Calculated properties

DFT-PBE run on ZrCoH3 (Cmcm), +3.38% shear strain between [001] and [010] finished: N(E) within ~0.2 eV of EF = 0.371 states/eV per atom, spin polarisation near the Fermi level = 0.83 %, largest local spin magnetic moment μ_spin = 0.647 μ_B, energy difference ΔE with respect to the unstrained lattice = 1.899 meV/atom, shear stress component = 2.261 GPa
PBE+D4 run on ordered InSe0.75S0.25 (P3m1) finished: directional harmonic mean hole mass ⟨1/mh*⟩⁻¹ = 0.136 m_0
PBE+D3(BJ) run on ordered In0.25Ga0.5Al0.25Te (P3m1) finished: ΔHf = -0.3 eV per atom
DFT-PBE run on Ti2ZrN3 (P-3m1) finished: ΔHf = -1.7 eV per atom
DFT-r2SCAN run on Sn5Li13 (P-3m1) finished: cell volume per atom = 18 A^3/atom; vs measured: volume 18.20 Å³/atom (diffraction)
PET-MAD-S 1.6 (machine-learned potential) run on Ga8P3As3Sb2 (Pm) finished: ΔHf = -0.4 eV per atom
DFT-PBE run on AlBN2 (P3m1), sheared by +2.25% between the [1-100] and [11-20] axes finished: theoretical band gap Eg = 4.2 eV
DFT (LDA) run on AlCoW (P3112) finished: N(E) within ~0.2 eV of EF = 0.697 states/eV per atom
DFT-PBE run on monoclinic HfO2, ε_biax = -1% in the (100) plane finished: electron band mass = 1.52 m_0
DFT-PBEsol run on WSeTe, atomically thin sheet, isotropic in-plane strain of +1.2% finished: E_vac − E_VBM = 4.9 eV
MACE-MPA-0 (machine-learned potential) run on Sn2SbNbO6 (Amm2) finished: wavenumber of the lowest-lying optical phonon at the Brillouin zone centre (negative if imaginary) = -95.12 cm⁻¹
DFT-PBEsol run on Ru2Si (P63/mmc) finished: ρ_calc = 9.806 g/cm3, average nearest-neighbor distance ⟨dNN⟩ = 2.469 angstrom, lattice constant a = 4.134 angstrom, lattice constant c = 5.269 angstrom, Ru-site bond distance averaged over the first neighbor shell = 2.671 angstrom; vs measured: Ru2Si (orthorhombic, Pnma): density 9.75 g/cm³
HSE03 run on Mg2SrSb2 (P-3m1) finished: theoretical band gap Eg = 1.4 eV
rigid-ion Morse (force field) run on ordered Sn0.75Si0.25O2 (R-3), ε_biax = +3% in the (10-10) plane finished: energy difference ΔE with respect to the unstrained lattice = 22.69 meV/atom, mean in-plane stress (negative in compression) = 11.01 GPa
PET-OMat-S (machine-learned potential) run on W3Ge2Si4 (Cm) finished: cell volume per atom = 14 A^3/atom
DFT-PBEsol run on ordered Cd0.5Zn0.5O (P-4m2), (001) in-plane biaxial strain of +2.4%, no out-of-plane cell relaxation finished: wavenumber of the lowest-lying optical phonon at the Brillouin zone centre (negative if imaginary) = 101.4 cm⁻¹
DFT-PBEsol run on AlCsSe2 (Fd-3m) finished: electron band mass = 0.18 m_0
DFT-PBEsol run on scheelite HfGeO4 finished: cell volume per atom = 10 A^3/atom; vs measured: volume 10.34 Å³/atom (diffraction)
DFT-PBEsol run on ordered GeS0.5Se0.5 (R-3m) finished: wavenumber of the lowest-lying optical phonon at the Brillouin zone centre (negative if imaginary) = -84.25 cm⁻¹
PW91 run on AlSc2N3 (Imm2), in the unit cell of In2AlN3 finished: directional harmonic mean hole mass ⟨1/mh*⟩⁻¹ = 2.213 m_0
DFT-PBE run on AuCoVY (Amm2) finished: lattice constant a = 4.445 angstrom, lattice constant b = 3.267 angstrom, lattice constant c = 10.65 angstrom, ρ_calc = 8.501 g/cm3, average nearest-neighbor distance ⟨dNN⟩ = 2.493 angstrom
DFT-r2SCAN run on hexagonal-diamond Ge (remark: without LO-TO splitting) finished: highest optical phonon frequency at Γ = 296 cm⁻¹; vs measured: highest zone-centre phonon 299 cm⁻¹ (4-layer polytype, powder, Raman)
vdW-DF-cx run on KLuIrO4 (I4mm) finished: wavenumber of the lowest-lying optical phonon at the Brillouin zone centre (negative if imaginary) = -69.21 cm⁻¹
DFT-PBEsol run on SnSb2Te4 (I-4m2) finished: ρ_calc = 6.405 g/cm3, average nearest-neighbor distance ⟨dNN⟩ = 3.032 angstrom, lattice constant a = 6.100 angstrom, lattice constant c = 12.16 angstrom, mean bond length between the Sn site and its 6 nearest neighbours = 3.056 angstrom; vs measured: SnSb2Te4 (trigonal, R-3m): density 6.493 g/cm³ (calculated from lattice parameters)
SevenNet-l3i5 (machine-learned potential) run on ordered FeSe0.5Te0.5 (P-6m2), +3% uniaxial deformation along [1-100] finished: energy difference ΔE with respect to the unstrained lattice = 4.895 meV/atom, tension-positive uniaxial stress = 3.109 GPa
PBE+D3(BJ) run on SbNbP2Cl2 (P-6m2) finished: ρ_calc = 4.827 g/cm3, average nearest-neighbor distance ⟨dNN⟩ = 2.633 angstrom, lattice constant a = 3.202 angstrom, lattice constant c = 13.46 angstrom, mean bond length between the Cl site and its 3 nearest neighbours = 2.544 angstrom
PET-MAD-S 1.6+D3(BJ) (machine-learned potential) run on MgGeN2 (P3m1), sheared by +6.75% between the [1-100] and [0001] axes finished: energy difference ΔE with respect to the unstrained lattice = 11.03 meV/atom, shear stress component = 4.340 GPa
DFT-PBE run on ordered Mg0.5Zn0.5MoO4 (P2) finished: mean bond length between the Mo site and its 6 nearest neighbours = 1.961 angstrom
AM05 run on VTlC2 (R3m) finished: electron band mass = 0.21 m_0
DFT-PBE run on ordered AgCl0.75Br0.25 (P4/mmm) (remark: doubtful: the gap is so narrow that the bands may be crossed or inverted) finished: theoretical Eg^dir = 0.283 eV
DFT (LDA) run on Hf2Ti2CN3 (R3m) finished: N(E) within ~0.2 eV of EF = 0.332 states/eV per atom
DFT-HSE06 run on AlGa2ScO6 (Cm) finished: theoretical Eg^dir = 5.151 eV